Computed values

| formula | symmetry | lab value | theory | remark | result |
|---|---|---|---|---|---|
| TiZrPb2O6(001) | No. 107 | - | r2SCAN | may be polar | surface energy 1.49 J/m2 |
| wolframite-type WFeO4 | - | ordered moment 4.75 μB (for Fe, at 30 K, by neutron diffraction, on a powder) | r2SCAN+U+rVV10 | - | largest atomic moment 3.44 μB; magnetisation 0.00 T; lead of parallel spins over the best other order -6 meV per magnetic atom |
| Ti2BaO5 | No. 62 | - | r2SCAN | - | formation energy -3.39 eV/atom |
| ZnBa4Si3 | No. 25 | - | r2SCAN | - | volume 33.2 Å³/atom |
| CuGe2As3 | No. 9 | - | r2SCAN | - | volume 22.0 Å³/atom |
| TeSe | No. 152 | - | optB86b-vdW | - | formation energy -0.02 eV/atom |
| ZnCd2Hg2Te5 | No. 5 | - | r2SCAN+rVV10 | - | bulk modulus 45 GPa |
| La2InSi2 | Pbam | - | r2SCAN | - | formation energy -0.77 eV/atom |
| BeHgTe2 | No. 122 | - | HSE06 | - | calculated band gap 1.83 eV |
| NbZrC2 | No. 166 | - | anisotropic Eliashberg theory in r2SCAN | - | superconducting temperature by anisotropic Eliashberg theory in r2SCAN 6.9 K |
| MgFeC2O6 | No. 148 | - | r2SCAN | the magnetic order is undecided | net magnetic moment 0.40 μB/atom |
| Y4Co | Fdd2 | - | r2SCAN | - | volume 29.5 Å³/atom |